Computed values

Q: What does GFN1-xTB (tight binding) give for Al<sub>3</sub>PAs<sub>2</sub> (space group No. 186) (remark: without LO-TO splitting)?
A: The highest Γ-point phonon frequency is 429 cm^-1.

Task: estimate the optB88-vdW result for Zr<sub>2</sub>TaNbGe<sub>2</sub> (space group No. 71).
Answer: mean atomic volume 19 Å^3/atom

Q: What does PET-MAD-S 1.6+D3(BJ) (machine-learned potential) give for Fr<sub>2</sub>Li<sub>3</sub>I<sub>5</sub> (space group No. 12)?
A: The formation enthalpy is -1.7 eV per atom.

Task: estimate the PBEsol result for GeSi3 (space group P-4m2) (-0.75% biaxial strain in the (001) plane).
Answer: softest optical mode frequency at q = 0 (negative if unstable) 113.9 cm^-1 and κ<sub>L</sub> perpendicular to c at 300 K 75.67 W/mK
Experiment gives Si0.75Ge0.25 (alloy, amorphous) a thermal conductivity of 0.76 W/(m K) (298 K, sputtered film, out-of-plane).

Task: estimate the HSE06 result for Li<sub>3</sub>PS<sub>4</sub> (space group No. 121) (on the lattice of Li3PSe4).
Answer: calculated band gap E<sub>g</sub> 3.9 eV

Task: estimate the DD-r2SCANH result for ilmenite CdSnO3 (space group R-3) (-1.5% uniaxial strain along [11-20]).
Answer: calculated band gap E<sub>g</sub> 3.8 eV
When unstrained CdSnO3 (ilmenite, R-3) is measured, the band gap is 3.07 eV.

Q: What does r2SCAN+rVV10 give for Ru<sub>2</sub>CuZn (space group No. 99)?
A: The electronic DOS in a window of about ±0.2 eV centered on the Fermi energy is 0.472 states/eV per atom, the mean Fermi velocity ⟨v<sub>F</sub>⟩ is 4.657 10⁵ m/s, the Voigt–Reuss–Hill shear modulus is 110.4 GPa, the VRH-averaged elastic modulus E is 282.9 GPa, the elastic modulus C<sub>11</sub> is 388.9 GPa and the elastic modulus C<sub>12</sub> is 115.8 GPa.

Task: estimate the AM05 result for tetragonal BaO<sub>2</sub> (space group No. 139).
Answer: mean atomic volume 17 Å^3/atom
In the lab, BaO2 (I4/mmm) shows a volume of 16.33 Å³/atom (diffraction).

Task: estimate the SevenNet-l3i5 (machine-learned potential) result for Ta<sub>3</sub>Ti<sub>2</sub>CN<sub>4</sub> (space group No. 156).
Answer: softest optical mode frequency at q = 0 (negative if unstable) 60.82 cm^-1

Task: estimate the r2SCAN result for Mn<sub>5</sub>Fe (space group No. 189) (+2.25% shear strain between [11-20] and [1-100]).
Answer: softest optical mode frequency at q = 0 (negative if unstable) -119.4 cm^-1

Task: estimate the HSE06 result for rock-salt InTe (-1.2% biaxial strain in the (111) plane).
Answer: strain-induced change in total energy 1.766 meV/atom and mean in-plane stress (negative in compression) -0.642 GPa

Q: What does HSE12s give for CdHf<sub>3</sub>N<sub>4</sub> (space group No. 221)?
A: The electronic DOS in a window of about ±0.2 eV centered on the Fermi energy is 0.134 states/eV per atom, the Voigt–Reuss–Hill shear modulus is 155.3 GPa, the VRH-averaged elastic modulus E is 389.1 GPa, the elastic modulus C<sub>11</sub> is 480.8 GPa, the elastic modulus C<sub>12</sub> is 152.5 GPa and the elastic modulus C<sub>44</sub> is 149.7 GPa.